DFT results

HSE run on Br5InSn2 in I4/mcm, #140 finished: calculated minimum direct energy gap = 2.89 eV
r²SCAN run on N4P2Pb in Ama2, #40 finished: calculated minimum direct energy gap = 3.95 eV
HSE run on AlFe3SbTa2 in R3m, #160 finished: calculated minimum direct energy gap = 1.39 eV
HSEsol run on Br5CaK in Pnma, #62 finished: calculated minimum direct energy gap = 2.80 eV, calculated band-gap energy (incl. SOC) = 2.67 eV, ρ = 2.99 g cm⁻³, formation energy with respect to competing phases = 43 meV per atom
r²SCANh run on MgNiO2 in R-3m, #166 finished: calculated minimum direct energy gap = 4.74 eV, ρ = 5.24 g cm⁻³, formation energy with respect to competing phases = 13 meV per atom
HSE run on CaGaB2O5(OH) in Pna21 finished: calculated minimum direct energy gap = 6.22 eV
HSE run on CaP2SrZn in Cmc21, #36 finished: calculated minimum direct energy gap = 1.65 eV, calculated band-gap energy (incl. SOC) = 1.22 eV, ρ = 3.47 g cm⁻³, formation energy with respect to competing phases = 63 meV per atom
HSE run on wolframite-type GaTaO4 in P2/c finished: calculated minimum direct energy gap = 5.38 eV, calculated band-gap energy (incl. SOC) = 5.17 eV; vs experimental value: band gap = 4.61 eV (powder, diffuse reflectance)
HSE run on Be7Cd2Te10Zn in Pmm2, #25 finished: calculated minimum direct energy gap = 2.33 eV
HSE run on HgGa2Te2 in P-3m1 finished: calculated minimum direct energy gap = 1.45 eV, calculated band-gap energy (incl. SOC) = 0.24 eV
HSE run on CsYTe2 in R-3m finished: calculated minimum direct energy gap = 2.82 eV, ρ = 4.99 g cm⁻³, formation energy with respect to competing phases = -66 meV per atom
HSE run on ordered Cs0.5K0.5InSb4 in C2, #5 finished: calculated minimum direct energy gap = 1.59 eV
HSE run on Cu2Pb5Se6 in Cm, #8 finished: calculated minimum direct energy gap = 1.01 eV, ρ = 7.61 g cm⁻³, formation energy with respect to competing phases = 19 meV per atom
HSE run on Be2N2Zn in Cmc21, #36 finished: calculated minimum direct energy gap = 3.74 eV
HSE run on BeScAlTiO6 in P212121 finished: calculated minimum direct energy gap = 5.17 eV
HSE run on GeK7O8P in P21, #4 finished: calculated minimum direct energy gap = 4.66 eV, ρ = 2.71 g cm⁻³, formation energy with respect to competing phases = 27 meV per atom
r²SCANh run on 15R-zinc monosulfide finished: calculated minimum direct energy gap = 3.43 eV, ρ = 4.13 g cm⁻³, formation energy with respect to competing phases = -618 meV per atom; vs experimental value: ZnS (α, P63mc): density = 4.087 g/cm³; ZnS (β, F-43m): band gap = 3.6 eV (0 K)
HSE run on CaO2 in P3121 finished: calculated minimum direct energy gap = 5.85 eV
HSE06+D3 run on Bi2K2Li2Sr in R-3m, #166 finished: calculated minimum direct energy gap = 1.14 eV, ρ = 4.79 g cm⁻³, formation energy with respect to competing phases = 53 meV per atom
HSE run on sodium metaborate in R-3c, #167 finished: calculated minimum direct energy gap = 6.04 eV
HSE run on bromellite (beryllium monoxide) finished: calculated minimum direct energy gap = 9.58 eV; vs experimental value: band gap = 10.6 eV
HSE run on O7Pd3Zn in Pnma, #62 finished: calculated minimum direct energy gap = 2.75 eV
HSE run on Ag2MgO4 in I41/a finished: calculated minimum direct energy gap = 2.40 eV, calculated band-gap energy (incl. SOC) = 2.37 eV
HSE run on Ge11S14 in Amm2, #38 finished: calculated minimum direct energy gap = 1.79 eV, calculated band-gap energy (incl. SOC) = 1.62 eV
HSE run on AlNbO3 in C2/m finished: calculated minimum direct energy gap = 1.38 eV
HSE run on CsNbTe2 in P63/mmc, #194 finished: calculated minimum direct energy gap = 1.01 eV
HSE run on ISbSr2 in R-3m, #166 finished: calculated minimum direct energy gap = 2.01 eV
HSE run on pyrochlore yttrium hafnate finished: calculated minimum direct energy gap = 4.80 eV
HSE run on ordered Cs2Hg0.5Cd0.5Sn in P42/m, #84 finished: calculated minimum direct energy gap = 0.99 eV
HSE run on Fe2Se3S in Pm finished: calculated minimum direct energy gap = 1.99 eV
HSE run on AlGaO5Sn in Cm, #8 finished: calculated minimum direct energy gap = 4.54 eV, calculated band-gap energy (incl. SOC) = 4.30 eV
HSE run on N2NaRe in P63/mmc, #194 finished: calculated minimum direct energy gap = 2.62 eV